Computed values

crystal & space group & system & functional & V/N [Å^3/atom] & lab value \\
\hline
MnSi2CN2 & P63mc & - & r²SCAN & 11 & - \\
BaPtO₃ & Pnma & - & HSE06 & 15 & - \\
La₂GaN₃ & Pnma & spin polarization neglected & r2SCANh & 15 & - \\
K₂CdBr₂Cl₂ & Ama2 & - & r2SCAN+rVV10 & 32 & - \\
Eu₂Cu₉In₈ & R3̄m & - & r²SCAN & 18 & - \\
Ni11O12 & P-3m1 & - & r²SCAN & 9 & - \\
Ba₃Bi₄ & P2₁3 & - & r2SCAN+rVV10 & 42 & - \\
LaMgSb2 & Pbcm & - & optB86b-vdW & 28 & - \\
SrCu₂Ga₈ & I4/mmm & - & r²SCAN & 18 & - \\
ordered Sn₀.₅Ge₀.₅F₃ & R3̄ & - & r2SCAN+rVV10 & 12 & - \\
CaPt3O6 & Immm & - & r²SCAN & 11 & - \\
Si & Imma & - & r²SCAN & 20 & Si (Fd-3m): volume = 20.02 Å³/atom (298 K, diffraction) \\
K₂CoO₃ & Cmcm & - & r2SCAN+U & 18 & - \\
Mn₂Fe₃Ga₃ & Pmmm & - & r²SCAN & 13 & - \\
alpha-quartz GeO2 & P3121 & - & r2SCAN+rVV10 & 13 & volume = 13.53 Å³/atom (diffraction) \\
HgB₄N₄ & P6̄m2 & - & r²SCAN & 12 & - \\
W2Re2Al3 & I4/mmm & - & r²SCAN & 15 & - \\
LiCaPO4 & P31c & - & PBEsol & 12 & volume = 11.63 Å³/atom (diffraction) \\
Cu₃Sc₇Ge₄W₁₂S₄₂ & P1 & - & r²SCAN & 20 & - \\
Ti₄InC₃ & P6₃/mmc & - & r²SCAN & 13 & - \\
Pt₂Ga₂O₇ & C2/m & - & r²SCAN & 12 & - \\
cinnabar-type HgSe & - & - & r²SCAN & 28 & HgSe (F-43m): volume = 27.98 Å³/atom (diffraction) \\
BaSeF & C2/m & - & r²SCAN & 25 & - \\
Sc₂ThO₄ & Cmcm & - & r²SCAN & 13 & - \\
Ba₃MgCd₅As₆ & I4̄m2 & - & HSE06+D3 & 25 & - \\
HfMnCo2 & Fm-3m & - & r²SCAN & 14 & - \\
Hf2V2O9 & C2/m & - & r2SCAN+U & 14 & - \\
Ba₉Sn₅Br₁₆ & P3m1 & - & r²SCAN & 37 & - \\
ZnSi7P2 & I-4m2 & - & HSE06 & 20 & - \\
LaNiO₂(AsO₄) & P2₁/m & - & r²SCAN & 13 & - \\
Bi₂Te & P3̄m1 & - & r2SCAN+rVV10 & 35 & - \\
Cu₂PdO₃ & P4₂/mmc & - & r2SCAN+U & 11 & - \\